Q: What does DFT-LDA give for 4H-silicon carbide?
A: The lowest optical phonon frequency at Γ (imaginary shown as negative) is 191.1 cm^-1 and the average high-frequency dielectric constant is 7.073.
Experimentally, SiC (P63mc) has an electronic permittivity of 6.56 (4-layer polytype, in the basal plane, long-wavelength limit of Cauchy fit to measured indices).

Q: What does DFT (PBE) give for Y4Sb2Te3 [P-43m]?
A: The V/N is 41 Å^3/atom.

Task: estimate the WC result for AuIn4 [Ccce] (+1% biaxial strain in the (010) plane).
Answer: near-Fermi-level density of states (DOS, window half-width ≈ 0.2 eV) 0.393 states/eV per atom

Task: estimate the r2SCAN meta-GGA result for the rubidium tantalum oxide Rb3TaO8 [I-42m] (uniaxial ε_[100] = +2.4%, ε⊥ = 0).
Answer: strain energy Es 1.904 meV/atom and tension-positive uniaxial stress 1.744 GPa

Q: What does DFT (PBEsol) give for intermetallic Mg6LuHf [P-6m2]?
A: The ΔHf is 0.1 eV/atom.

Q: What does DFT (PBEsol) give for ordered Mg0.75Zn0.25S [C2/m] (biaxial ε∥ = +2.4%, (010) plane)?
A: The V/N is 18 Å^3/atom.

Task: estimate the DFT (PBE) result for laurite (ruthenium disulfide) (-4.5% uniaxial strain parallel to [111]).
Answer: computed band gap Eg 0.5 eV
In the lab, unstrained RuS2 (pyrite, Pa-3) shows a band gap of 1.3 eV (indirect, approximate, optical absorption).

Task: estimate the DFT (PBEsol) result for the indium gallium aluminum arsenide In4GaAlAs6 [P3m1].
Answer: lowest optical phonon frequency at Γ (imaginary shown as negative) 28.84 cm^-1

Task: estimate the r2SCAN meta-GGA result for intermetallic Ag3CuCo2Sn2 [Amm2].
Answer: computed band gap Eg 0.0 eV

Task: estimate the DFT (PBE) result for TiHfCN [P3m1].
Answer: ρ_calc 9.425 g/cc, mean nearest-neighbor separation 2.209 angstrom, a-axis lattice constant 3.104 angstrom, lattice parameter c 5.327 angstrom and ⟨dNN⟩ (Ti site, 6-fold coordination) 2.198 angstrom

Q: What does DFT (PBEsol) give for the gallium aluminum selenide GaAlSe3 [R-3] (remark: without LO-TO splitting)?
A: The highest Γ-point phonon frequency is 312 cm^-1.

Q: What does GW (G0W0 from PBE) give for Sc3InN4 [Cmmm] (+2% uniaxial strain along [001], other dimensions held)?
A: The computed band gap Eg is 1.7 eV.

Q: What does MACE-MPA-0 (machine-learned potential) give for GePb9 [R3m]?
A: The lowest optical phonon frequency at Γ (imaginary shown as negative) is 10.83 cm^-1.

Task: estimate the DFT (PBE) result for AgGeN [P6_3mc].
Answer: V/N 15 Å^3/atom

Task: estimate the DFT (PBEsol) result for RuPbO3Se [Amm2].
Answer: net magnetization 0.2 μ_B/atom

Task: estimate the AM05 result for PdCoOS [R3m] (+2.4% uniaxial strain along [0001]) (remark: doubtful).
Answer: near-Fermi-level density of states (DOS, window half-width ≈ 0.2 eV) 0.555 states/eV per atom